First-principles data

| compound | symmetry | system | functional | remark | mean atomic volume [Å³/atom] | measured |
|---|---|---|---|---|---|---|
| La2Rh2Ag | P2/m | - | GGA-PBEsol | doubtful: it relaxed to a cell whose proportions differ from the given one's by over 8% | 22.8 | - |
| Y6C3SeS2 | C2/m | - | HSE06 hybrid DFT | - | 19.3 | - |
| TaNb2P3 | I41md | - | r2SCAN meta-GGA | - | 15.9 | - |
| BaCN2 | C2/m | - | r2SCAN meta-GGA | - | 20.4 | - |
| WGa | Cmcm | - | PET-MAD-S 1.6 (machine-learned potential) | - | 14.9 | - |
| NbAl | P21/m | - | r2SCAN meta-GGA | - | 16.7 | - |
| LiSrCuF6 | P312 | +0.75% uniaxial strain along [1-100] | SevenNet-0 (machine-learned potential) | - | 13.7 | - |
| Nb3Mo3RuRh | Pmm2 | - | HSEsol | - | 15.5 | - |
| Ge3C | P63mc | - | OFR2 | - | 17.0 | - |
| RbCsHg2As2 | P-3m1 | - | HSE06 hybrid DFT | - | 34.2 | - |
| WC-type ZrTe | - | uniaxial strain ε = +1.5% along [11-20] | LAK | - | 25.3 | unstrained ZrTe (P-6m2): volume = 23.68 Å³/atom (diffraction) |
| CaY2Ru | P4/mmm | - | GGA-PBEsol | - | 27.3 | - |